DFT results

[PBE+D3(BJ)] ordered Al0.75Ga0.25P (space group Cm), (010) face, 5.8 Å thick film: calculated E_gap = 1.2 eV
[mBJ] Zn3Hg3Te5Se (space group P31m): calculated E_gap = 0.9 eV
[vdW-DF-cx] PtPdGeSi (space group Pmc21), (010) surface, 12.3 Å film: calculated E_gap = 0.0 eV
[LDA] NbYSe4 (space group P2/m), free-standing 2D crystal, layer count 2: calculated E_gap = 0.0 eV
[HSE06@PBE] In4AlGaSe6, sheet: calculated E_gap = 2.5 eV
[rev-vdW-DF2] zinc-blende magnesium selenide: calculated E_gap = 2.3 eV; vs experiment: band gap 4.0 eV (zincblende)
[r2SCAN] InScYN3 (space group I4mm): calculated E_gap = 1.1 eV
[r2SCAN] ordered Si0.5Ge0.5 (space group P-6m2), (11-20) face, hydrogen-terminated film, 11.7 Å thick: calculated E_gap = 1.3 eV; vs experiment: Si0.5Ge0.5 (alloy, amorphous): optical gap 1.43 eV (film, hydrogenated a-Si,Ge:H, about 50 at.% Ge, magnetron sputtered, Tauc plot)
[r2SCAN] Ti2ZrN2O (space group I4mm), (110) face, 8.7 Å thick film: calculated E_gap = 0.0 eV
[r2SCAN] Ga2InAs3 (space group Imm2), (010) face, 12.5 Å thick film: calculated E_gap = 1.0 eV
[MS2] ordered GaP0.5As0.5 (space group Pmn21), (100) face, 5.9 Å thick film: calculated E_gap = 1.2 eV; vs experiment: bulk GaP0.5As0.5 (alloy, F-43m): band gap 2.0 eV (300 K)
[HSE06@PBE] ordered AgMg2GaSe3.5S0.5 (space group Pm): calculated E_gap = 2.6 eV
[PBE0@PBE] MoHfN2O2 (space group C2/m), (110) face, 11.2 Å thick film (remark: doubtful: the cells may differ in a second way, such as a distortion that only some of them made, so their differences needn't come from the stated change): calculated E_gap = 3.4 eV
[HSE06] Al2Ga3InP6 (space group P1): calculated E_gap = 2.3 eV
[GW (G0W0@PBEsol)] Na3SbSe2S2 (space group Fmm2): calculated E_gap = 2.7 eV
[WC] In3Sr (space group P63/mmc), (0001) surface, 7.5 Å film: calculated E_gap = 0.0 eV
[HSE06@PBE] wurtzite zinc monoselenide, (10-10) face, 10.4 Å thick film: calculated E_gap = 2.7 eV; vs experiment: bulk ZnSe (wurtzite, P63mc): band gap 2.8 eV (0 K, direct)
[PW91] SnHfS4 (space group C2/m), free-standing 2D crystal, layer count 2: calculated E_gap = 0.3 eV
[HSE06@PBE] diarsenic tritelluride (As2Te3) (space group C2/m), free-standing 2D crystal, layer count 2: calculated E_gap = 1.0 eV; vs experiment: bulk As2Te3 (monoclinic, C2/m): band gap 1.0 eV (0 K)
[HSE06] Bi2AsSbSe3Te3, sheet: calculated E_gap = 1.3 eV
[HSE06@PBE] sodium lanthanum oxide (NaLaO2) (space group R-3m), (11-20) face, 7.2 Å thick film: calculated E_gap = 3.8 eV
[PBE] SnPt2Se6, sheet: calculated E_gap = 1.1 eV
[HSE06] InSbTeSe2, free-standing 2D crystal: calculated E_gap = 1.0 eV
[HSE06] cuprite red copper oxide, (111) face, 5.0 Å thick film: calculated E_gap = 2.0 eV; vs experiment: bulk Cu2O (Pn-3m): band gap 2.1 eV (298 K)